calcium zinc phosphide Ca3ZnP (Pnma) by DFT-HSE06 → calculated E_gap 0.22 eV
NiPd8Au2 intermetallic (P-1) by DFT-HSE06 → calculated E_gap 0.00 eV
Tl2HfBr4F2 (C2/m) by DFT-HSE06 → calculated E_gap 4.17 eV
zircosulfate (Zr(SO4)2·4H2O) by DFT-HSE06 → calculated E_gap 5.85 eV
hafnium titanium palladium arsenide Hf2TiPd4As4 (Pm) by DFT-r2SCAN → calculated E_gap 0.00 eV
rubidium lanthanum niobium oxide RbLa2NbO6 (C2/m) by DFT-HSE06 → calculated E_gap 5.27 eV
CsTl(HF2)2 (I422) by DFT-r2SCAN → calculated E_gap 5.64 eV
nickel titanium oxide NiTi2O5 (C2/c) by r2SCAN+U → calculated E_gap 2.77 eV
C26H34Br2N2 (P-1) by r2SCAN+rVV10 → calculated E_gap 3.68 eV
MnP2O7 (P-1) by r2SCAN+U → calculated E_gap 2.33 eV
Cs6Po2Se (Immm) by DFT-HSE06 → calculated E_gap 2.28 eV
manganese molybdenum sulfide MnMoS4 (Cmm2) by DFT-HSE06 → calculated E_gap 0.23 eV
titanium telluride Ti5Te8 (C2/m) by DFT-HSE06 → calculated E_gap 0.09 eV
potassium nickel palladium oxide K2NiPd2O6 (C2/m) by DFT-HSE06 → calculated E_gap 2.82 eV
Co2Ni5Pt intermetallic (Pbam) by DFT-HSE06 → calculated E_gap 0.00 eV
Mg2Pd2Si (C2/c) by DFT-HSE06 → calculated E_gap 0.00 eV
Zr3NbS8 (R-3m) by DFT-HSE06 → calculated E_gap 0.00 eV
Tl2Cu2TiTe4 (C222) by DFT-HSE06 → calculated E_gap 1.16 eV
Pb2Sb2O7 (Ima2) by DFT-HSE06 → calculated E_gap 3.19 eV
ScPO4 (P6422) by DFT-HSE06 → calculated E_gap 6.86 eV; vs measured: ScPO4 (I41/amd): optical gap 7.0 eV (single crystal, excitonic)
Cs3Tl3VBr8 (R-3m) by DFT-HSE06 → calculated E_gap 3.30 eV
CoMn3(PO4)4 (Pm) by DFT-HSE06 → calculated E_gap 2.17 eV
barium titanium sulfide Ba3Ti2S7 (I4/mmm) by DFT-HSE06 → calculated E_gap 0.59 eV
MgRhGa2 intermetallic (Cmcm) by DFT-r2SCAN → calculated E_gap 0.00 eV